MgVO3 (Cmcm)
functional: DFT (PBE)
crystallographic density D_x: 2.87 g/cc
energy above the convex hull of competing phases: -23 meV atom⁻¹
energy of cohesion: 5.80 eV per atom

calcium iron arsenide (CaFeAs2) (P21/m)
functional: DFT (r2SCAN)
formation enthalpy: -0.74 eV per atom

KRuS2 (C2/c)
functional: r2SCAN+rVV10
formation enthalpy: -0.77 eV per atom

LiGaH4 (lithium gallium hydride) (P3121)
functional: DFT (r2SCAN)
volume per atom: 12.6 Å³/atom

GdTiTaO6 (gadolinium titanium tantalate) (P312)
functional: DFT (r2SCAN)
crystallographic density D_x: 7.00 g/cc
energy of cohesion: 7.17 eV per atom

RbCuSb2Te4 (Cmcm)
functional: r2SCAN+rVV10
computed smallest direct gap: 0.12 eV

scheelite LuNbO4 (I41/a)
functional: r2SCAN+rVV10
computed energy gap: 4.20 eV

La-Fe-Ni compound LaFe3Ni2 (P6/mmm)
functional: DFT (r2SCAN)
formation enthalpy: -0.01 eV per atom

TlInTe2 (I-42d)
functional: DFT (r2SCAN)
formation enthalpy: -0.41 eV per atom

Rb2SiF6 (rubidium hexafluorosilicate) (P-3m1)
functional: DFT (r2SCAN)
crystallographic density D_x: 3.87 g/cc
energy above the convex hull of competing phases: 7 meV atom⁻¹
energy of cohesion: 4.68 eV per atom
lab value: Rb2SiF6 (Fm-3m): density = 3.3383 g/cm³ (293 K)

cesium cobalt oxide (Cs2Co2O5) (Cccm)
functional: r2SCAN+U
crystallographic density D_x: 4.17 g/cc

potassium copper scandium selenide (KCuSc2Se4) (R3m)
functional: DFT (r2SCAN)
total magnetic moment per atom: 0.00 μ_B/atom

niobium molybdenum oxide (NbMo2O6) (P42/mnm)
functional: DFT (r2SCAN)
maximum local magnetic moment: 0.86 μB
saturation magnetic polarisation J_s: 0.00 T
unsigned degree of spin polarisation at E_F: 0.0 %

Cs2HfSe2S (Cmcm)
functional: hybrid DFT (HSE06)
computed energy gap: 2.52 eV

cubic CsPbCl3 (Pm-3m)
functional: HSEsol
computed smallest direct gap: 2.52 eV
computed SOC-corrected band gap: 1.23 eV
crystallographic density D_x: 4.17 g/cc
energy above the convex hull of competing phases: 18 meV atom⁻¹
lab value: density = 4.168 g/cm³ (cubic perovskite, 323 K, X-ray density)

V3Al (Pm-3n)
functional: DFT (PBE)
formation enthalpy: -0.13 eV per atom

UPSe (P4/nmm)
functional: DFT (r2SCAN)
total magnetic moment per atom: 0.67 μ_B/atom
lab value: UPSe (I4/mmm): saturation moment per atom = 0.3433 μB (5 K, spontaneous moment from easy-axis magnetisation)

cesium cadmium gold telluride (CsCdAuTe2) (Cmme)
functional: r2SCAN+rVV10
volume per atom: 35.7 Å³/atom

gadolinium molybdenum oxide (Gd5Mo2O12) (C2/m)
functional: DFT (r2SCAN)
volume per atom: 13.7 Å³/atom

Mn3IrPd2 (P4/mmm)
functional: DFT (PBE)
crystallographic density D_x: 11.11 g/cc
energy above the convex hull of competing phases: 9 meV atom⁻¹
energy of cohesion: 4.70 eV per atom
D(E_F): 0.24 per eV per atom

NaIn2GaF6 (Fm-3m)
functional: DFT (r2SCAN)
formation enthalpy: -2.50 eV per atom

potassium lithium chromium fluoride (K2LiCrF6) (P4/mmm)
functional: hybrid DFT (HSE06)
total magnetic moment per atom: 0.00 μ_B/atom

Ca7Fe2O9 (P-3m1)
functional: r2SCAN+U
volume per atom: 12.8 Å³/atom

La-Pd-Bi compound LaPdBi (F-43m)
functional: r2SCAN+rVV10
formation enthalpy: -1.09 eV per atom